Simulation summary

[DFT-PBEsol] α-Co (space group P63/mmc, no. 194), ε_biax = +1.6% in the (0001) plane, all other strains zero: calculated band gap = 0.00 eV [measured: unstrained Co (P63/mmc): band gap 0 eV (a metal, no gap)]
[DFT-PBE] antiperovskite Fe3AlC: magnetization M = 0.62 μB per atom
[DFT-PBE] B27 FeB, ε_biax = +2% in the (001) plane (remark: doubtful): energy relative to the unstrained structure = 9.368 meV atom⁻¹
[DFT-PBE] alpha-GeTe (space group R3m), -1.2% uniaxial strain along [0001] (remark: without LO-TO splitting): highest optical phonon frequency at Γ = 156 cm⁻¹ [measured: unstrained GeTe (rhombohedral, R3m): highest zone-centre phonon 123 cm⁻¹ (A1 mode, Raman)]
[GFN1-xTB (tight binding)] Ge5C7 (space group P3m1, no. 156), ε_biax = -1% in the (0001) plane: density of electronic states g(E) within roughly 0.4 eV on either side of the Fermi level = 0.180 states/eV per atom, energy relative to the unstrained structure = 2.885 meV atom⁻¹, avg. in-plane stress (+ = tension) = -4.190 GPa
[PBEsol+D3] spinel CdAl2S4 (space group Fd-3m, no. 227): formation energy = -1.12 eV atom⁻¹
[DFT-PBEsol] CoAs (space group P63/mmc, no. 194): formation energy = -0.34 eV atom⁻¹ [measured: CoAs (Pnma): formation enthalpy -56.9 kJ/mol]
[DFT (LDA)] ordered HgS0.5Se0.5 (space group P3m1, no. 156), ε_biax = -2% in the (0001) plane: energy relative to the unstrained structure = 6.409 meV atom⁻¹, avg. in-plane stress (+ = tension) = -1.805 GPa